CsH4O5Ta (space group Imm2) | r²SCAN | density: 5.27 g/cm³ | cohesive energy: 4.81 eV/atom
O3SbTl (space group P-31c) | HSE | calculated least direct gap: 3.53 eV
CsCl-type IK | r2SCAN+rVV10 | density: 3.62 g/cm³ | energy above competing phases: 41 meV/atom | cohesive energy: 2.84 eV/atom; vs experimental value: IK (Fm-3m): cohesive energy 124 kcal/mol; IK (cubic, Fm-3m): density 3.13 g/cm³ (specific gravity)
BrO5ScZr2 (space group P2_1/m) | r2SCAN+D4 | density: 5.03 g/cm³ | energy above competing phases: 26 meV/atom
ScSnZr2 (space group P4/mmm) | GGA-PBE | calculated band gap: 0.00 eV
ClNbO4 (space group P2_1/m) | r2SCAN+rVV10 | volume: 14.5 Å³ per atom
AgGaSeTe (space group Cc) | r2SCAN+rVV10 | calculated band gap: 0.78 eV
Cu3K4Sn20 (space group R3) | GGA-PBEsol | density: 5.37 g/cm³ | states at Fermi level: 0.34 per eV per atom
LaCuH3 (space group Pm-3m) | r²SCAN | largest atomic moment: 0.20 μB | magnetisation: 0.15 T | size of the spin polarisation at Fermi level: 24 % | lead of parallel spins over the best other order: 30 meV per magnetic atom
KH2ClF6 (space group P-1) | HSE | formation energy: -1.50 eV per atom
SbYZn (space group P6_3/mmc) | r²SCAN | formation energy: -0.60 eV per atom
LiBaLuSe3 (space group Cmcm) | r2SCAN+rVV10 | volume: 25.3 Å³ per atom
AlCsH4 (space group I4_1/amd) | r²SCAN | strongest Raman line between 1500 and 3000 cm⁻¹: 1821 cm⁻¹ | scattering efficiency of the strongest Raman line between 1500 and 3000 cm⁻¹: 368.5 10⁻⁹ per cm and steradian | scattering efficiency of all the Raman lines between 1500 and 3000 cm⁻¹, longitudinal ones aside: 516.7 10⁻⁹ per cm and steradian | share of the strongest Raman line between 1500 and 3000 cm⁻¹ in the spectrum's area: 57 %
O3SrZn2 (space group Cmc2_1) | r²SCAN | electron effective mass: 0.33 electron masses
La2PbSe4 (space group I-42d) | r2SCAN+rVV10, averaged at 300 K | mean hole mass: 1.58 mₑ
Sb5Te4 (space group C2/m) | r²SCAN | width of the hyperbolic range of photon energy: 0.55 eV | chroma C*: 3 | lightness L*: 84 | redness a*: -1 | yellowness b*: -3 | least plasma energy over polarisations: 1.71 eV
rock-salt CNb (space group Fm-3m) | r2SCAN, quasi-harmonic to first order | mean linear thermal expansion at 300 K by r2SCAN: 6.4 10⁻⁶/K | mean linear thermal expansion from 300 to 1000 K by r2SCAN: 7.6 10⁻⁶/K | mean Grüneisen parameter at 300 K by r2SCAN: 2.11; vs experimental value: linear thermal expansion coefficient 6.84 10⁻⁶/K (face-centred cubic)
IScTe4Zr (space group Pmm2) | r2SCAN+rVV10, for the best-conducting or the mean polarisation | photon energy at which transitions between bands give an ε2 of 1 for the best-conducting or the mean polarisation: 0.53 eV
CuNiSnZr (space group F-43m) | r²SCAN | volume: 15.8 Å³ per atom
SCl4 (space group P2/c) | r2SCAN+rVV10 | formation energy: -0.32 eV per atom
Ca2Ge3Y3 (space group P6_3/mcm) | r2SCAN, from the Fermi surface | mean plasma frequency: 1.00 eV
BaPtSn (space group P2_13) | r²SCAN | formation energy: -0.96 eV per atom
O4Pt2Ra (space group P-1) | r²SCAN | formation energy: -1.36 eV per atom
BiNbO4 (space group P2_1) | HSE | calculated least direct gap: 4.21 eV; vs experimental value: BiNbO4 (P-1): band gap 3.36 eV (powder, diffuse reflectance)